Q: What does TPSS give for Y2ScInAl8N12 (Cm) (remark: doubtful: it includes the strain energy of another functional's geometry)?
A: The E_form is -1.37 eV/atom.

Q: What does DFT-PBEsol give for KCrSb2S7 (C2)?
A: The V/N is 27.5 Å3/atom.

Task: estimate the PW91 result for a (110)-oriented surface of tantalum niobium carbide TaNbC2 (P4/mmm) (8.9 Å slab) (remark: doubtful).
Answer: DOS within ~0.2 eV of EF 0.414 states/eV per atom

Q: What does PBE+D3 give for a (100) slab of gallium aluminum phosphide Ga4AlP5 (~9 Å thick ({310} of the parent cubic lattice), outermost Ga replaced by B)?
A: The VBM depth below vacuum is 5.58 eV.

Task: estimate the DFT-PBE result for the indium aluminum nitride In2AlN3 (P3m1).
Answer: unit-cell parameter a 3.420 Å and c-axis length 16.83 Å

Q: What does DFT-PBE give for intermetallic Ta2WMo2(100) (C2/m) (6.5 Å slab)?
A: The ⟨dNN⟩ is 2.645 Å, the film thickness t from the outermost nuclear positions is 4.913 Å and the shortest interatomic distance is 2.594 Å.

Q: What does MACE-MPA-0 (machine-learned potential) give for the (11-20) surface of NaLaOSe (R3m) (4.0 Å film)?
A: The surface energy is 0.45 J/m2.

Task: estimate the DFT-PBEsol result for the indium gallium nitride InGaN2 (Cm).
Answer: unit-cell parameter a 12.33 Å, b lattice parameter 3.347 Å, c-axis length 5.840 Å, ρ 6.621 g cm⁻³, ⟨dNN⟩ 1.999 Å and mean separation ⟨d⟩ between indium and its 4 closest neighbors 2.133 Å

Q: What does DFT-PBEsol give for In2PSb (P3m1)?
A: The elastic stiffness constant C33 is 106.3 GPa and the elastic stiffness constant C44 is 19.32 GPa.

Task: estimate the mBJ result for MnNiF4 (Cmmm) (remark: not the ground state).
Answer: largest local spin magnetic moment μ_spin 4.720 μB

Task: estimate the DFT-PBE result for the cadmium zinc selenide Cd3ZnSe4 (Pmm2).
Answer: E_form -0.64 eV/atom

Q: What does PBE+D3 give for the Ge_Bi defect in Na3Bi (sodium bismuthide) (Fm-3m) (substitution level 1/8)?
A: The substitutional energy is 1.68 eV.

Task: estimate the MACE-MPA-0 (machine-learned potential) result for the neutral Te_i defect in TaMoSe2Te2 (P-6m2) (24-atom supercell, elemental reference states) (remark: doubtful: it includes the strain energy of another functional's geometry).
Answer: formation energy E_f 3.14 eV

Task: estimate the DFT-PBE result for α-cristobalite silica(001) (P4_32_12) (8.8 Å slab).
Answer: VBM depth below vacuum 8.05 eV
In the lab, SiO2 (amorphous) shows an ionisation energy of 9.4 eV.

Task: estimate the optB86b-vdW result for CdZnSSe (R3m).
Answer: calculated min. direct gap 0.597 eV
In experiments on Cd0.5Zn0.5S0.5Se0.5 (wurtzite, P63mc), the band gap is 2.45 eV (film, 300 K, optical transmission).

Q: What does DFT-PBE give for α-tin(110) (Fd-3m) (9.4 Å thick hydrogen-passivated film)?
A: The z_max − z_min of the non-H nuclei in the slab is 6.917 Å and the closest contact distance among atoms other than hydrogen is 2.847 Å.